[r2SCAN] Ta2VO6 (P42/mnm), Ag substituting for Ta, 1 in 8 (remark: not the ground state): total spin magnetic moment of the cell = 8.001 Bohr magnetons, maximum local spin moment = 1.864 Bohr magnetons
[HSE06] Ta4FeRh (P4/mcc), (101) surface, 3.9-Å-thick slab: work function Φ = 4.18 eV
[HSE06] InGa3PAs3 (P3m1), Te_P center, 1/4 substitution: calculated maximum gap around the Fermi energy = 0.621 eV, calculated E_LUMO − E_HOMO = 0.000 eV
[PBEsol] ordered Ga0.4Al0.6N (C2/m): shear modulus (VRH average) = 190.1 GPa, Young's modulus (Voigt–Reuss–Hill average) = 455.5 GPa, Poisson's ratio νH in the Hill approximation = 0.198, aggregate compressional wave velocity VP = 9.566 km/s, shear sound speed (polycrystalline) = 5.870 km/s
[AM05] Ta2Si (Pnma), Vac_Ta^× center (9-fold site), supercell of 24 atoms: DOS within ~0.4 eV of EF = 0.402 states/eV per atom
[PBEsol+D3] GeS2 (P4_2/nmc), Sn_Ge center, 1/8 substitution (remark: doubtful: it includes the strain energy of another functional's geometry): energy of substitution = 0.05 eV
[HISS+SOC] Th2N2S (P-3m1), (11-20) surface, 15.9-Å-thick slab: ionization energy = 4.31 eV
[SOGGA] Nb3Se4 (P6_3/m): DOS within ~0.4 eV of EF = 0.407 states/eV per atom
[r2SCAN] Ni3Sn (P6_3/mmc), (0001) surface, 8.4-Å-thick slab: γ_surf = 1.55 J/m^2
[r2SCAN+SOC] TiV2WN2 (Imm2), (010) surface, 6.3-Å-thick slab: work function Φ = 3.88 eV
[vdW-DF3-opt2] Zr4PtSi (P4/mcc): DOS within ~0.4 eV of EF = 1.020 states/eV per atom
[LDA] Cs2K2Mg4Sb3As (I4mm): me* = 0.12 m0
[WC] Ag5Sn (Cmmm), (010) surface, 18.1-Å-thick slab (remark: doubtful: it includes the strain energy of another functional's geometry): γ_surf = 1.20 J/m^2
[PBEsol] Ba2Au (I41/amd), Pt substituting for Au, 1 in 8: energy of substitution = -0.46 eV
[HSE06] TeO3 (R-3c), Mn substituting for Te, 6.25% Mn: calculated maximum gap around the Fermi energy = 1.778 eV, calculated E_LUMO − E_HOMO = 0.552 eV, total spin magnetic moment of the cell = 1 Bohr magnetons, maximum local spin moment = 2.589 Bohr magnetons [experiment: undoped TeO3 (VF3-type rhombohedral (phase I, beta-TeO3), R-3c): band gap = 3.25 eV (powder)]
[r2SCAN+D3(BJ)] Na2ZrCl6 (R-3), two-dimensional (2D) nanosheet, 1L: E_f = -2.13 eV atom⁻¹